1. alpha-Ta2C: PET-MAD-S 1.6 (machine-learned potential) volume 13.8 Å3/atom; vs experimental value: volume 13.77 Å³/atom (293 K, diffraction)
2. LuPd3 in Pm-3m: DFT-PBE volume 17.1 Å3/atom; vs experimental value: volume 16.43 Å³/atom (diffraction)
3. delafossite CuScO2 in R-3m: DFT-r2SCAN volume 12.8 Å3/atom; vs experimental value: volume 12.75 Å³/atom (diffraction)
4. sphalerite ZnSe, -0.8% uniaxial strain along [001]: DFT-PBE volume 24.2 Å3/atom; vs experimental value: unstrained ZnSe (F-43m): volume 22.76 Å³/atom (diffraction)